Calculated properties

When monoclinic RbCuAg₂TeSe (space group #8) is calculated with DFT-PBEsol, the calculated Eg is 1.23 eV. When MgZnSe2 (space group P3m1) (at 1.5 GPa) is calculated with DFT-HSE06, the calculated Eg is 2.86 eV. We ran PBE0 on Rb2Pt (space group Fm-3m) and found that its calculated Eg is 2.99 eV. When orthorhombic Ba₂Zn₄AlGaGe₂ (space group #38) (on the lattice of Ba2Zn4AlGaSn2) is calculated with AM05, the calculated Eg is 0.00 eV. When Sc2VAlN (space group P4/mmm) is calculated with LDA+SOC, the calculated Eg is 0.00 eV. When SnPb2Se3 (space group P-3m1) is calculated with rMS-RPBEl (remark: doubtful: the gap is so narrow that the bands may be crossed or inverted), the calculated Eg is 0.12 eV. In experiments on SnPb2Se3 (alloy, Fm-3m), the band gap is 0.1 eV (film, doped, 2 K, infrared Landau-level magneto-spectroscopy). We ran DD-r2SCANH on cubic N₂H₈AtCl (space group #216) and found that its calculated Eg is 6.04 eV. We ran DFT-HSE06 on Cs2ZrBr5I (space group I4mm) (-0.8% biaxial strain in the (100) plane) and found that its calculated Eg is 3.33 eV. When tetragonal Li₂HOCl (space group #99) is calculated with PBE0, the calculated Eg is 7.81 eV. We ran MS2 on tetragonal InAl₂PAs₂ (space group #119) (at 2 GPa) and found that its calculated Eg is 1.55 eV. When trigonal CaAg₂SeTe (space group #156) (on the lattice of SrAg2SeTe) is calculated with DFT-PBEsol, the calculated Eg is 0.26 eV. We ran PBEsol+D3 on orthorhombic Cu₂SnS₃ (space group #36) and found that its calculated Eg is 0.00 eV.